DFT results

B3LYP run on rhombohedral Cu8Al7O13(BO3) (R3m), spin polarization neglected finished: theoretical band gap = 2.87 eV
HSE06 run on cubic Dy3Rh8Sb4 (Fm-3m) (remark: 4f levels left out) finished: theoretical band gap = 0.00 eV
HSE06 run on CaHf4Se8 (R-3m) finished: theoretical band gap = 0.00 eV
HSE06 run on alpha-ThSiO4 finished: theoretical band gap = 6.92 eV
r2SCAN run on orthorhombic V2MnSi6 (C222) finished: theoretical band gap = 0.00 eV
r²SCANh run on orthorhombic Cu9Al27As17PSe18 (Pmm2) finished: theoretical band gap = 1.99 eV
r2SCAN run on orthorhombic LaAsTe (Pnma) finished: theoretical band gap = 0.24 eV
r2SCAN run on Sc2HfN3 (I4/mmm) finished: theoretical band gap = 0.00 eV
G0W0 with spin-orbit coupling run on tetragonal Ag6MgS4 (P4_2/nmc) finished: theoretical band gap = 1.71 eV
HSE06 run on RbSr2As5 (Cmc21) finished: theoretical band gap = 1.04 eV
r2SCAN run on tetragonal HgAl2S4 (I-4) finished: theoretical band gap = 2.49 eV
HSE06 with spin-orbit coupling run on tetragonal MgZnSn2As4 (I-4) finished: theoretical band gap = 0.87 eV
HSE06 run on monoclinic CdAlSbS (Cc) finished: theoretical band gap = 1.63 eV
G0W0 with spin-orbit coupling run on PbTi2O5 (Pmmn) finished: theoretical band gap = 4.07 eV
PBEsol run on orthorhombic NaCdBi (Pnma) finished: theoretical band gap = 0.00 eV
HSE06 run on SiSe (Pnma) finished: theoretical band gap = 0.41 eV
DD-r²SCANH with spin-orbit coupling run on tetragonal NbVO5 (P4/nmm) finished: theoretical band gap = 3.70 eV
HSE06 run on tetragonal Cs3MgF5 (I4/mcm) finished: theoretical band gap = 7.06 eV
r2SCAN run on tetragonal V2Ga5 (P4/mbm) finished: theoretical band gap = 0.00 eV; vs experiment: band gap 0 eV (Mn2Hg5 type, a metal, no gap)
HSE06 run on triclinic Gd8InAl7O24 (P-1) finished: theoretical band gap = 7.04 eV
r2SCAN run on monoclinic Sr3CaTi4O12 (Pm) finished: theoretical band gap = 2.53 eV
r²SCAN+rVV10 run on orthorhombic Zn3TeSe2 (Imm2) finished: theoretical band gap = 1.59 eV
HSE06 run on monoclinic PrTaO4 (P2_1/c) (remark: 4f levels left out) finished: theoretical band gap = 5.22 eV
r²SCANh run on orthorhombic K2AgAs (Cmcm) finished: theoretical band gap = 1.94 eV
HSE06 run on rhombohedral Sr2NBr (R-3m) finished: theoretical band gap = 2.91 eV
r2SCAN run on orthorhombic Sr3In2O6 (Pmc2_1) finished: theoretical band gap = 2.36 eV
an optimally tuned hybrid run on orthorhombic LiVN2 (Pna2_1) finished: theoretical band gap = 2.05 eV
HSE06 run on monoclinic LiCuSe2 (P2_1/c) finished: theoretical band gap = 1.15 eV
HSE06 run on orthorhombic Tl4SnI6 (Pbam) finished: theoretical band gap = 2.71 eV
HSE06 run on Cs2SnSb2S6 (P-3) finished: theoretical band gap = 1.90 eV
GW (G₀W₀@r²SCAN) run on tellurobismuthite (Bi2Te3), start: r²SCAN finished: theoretical band gap = 0.89 eV; vs experiment: band gap 0.13 eV (rhombohedral tetradymite, earlier experiments)
r2SCAN run on orthorhombic YFeAl (Imma) finished: theoretical band gap = 0.00 eV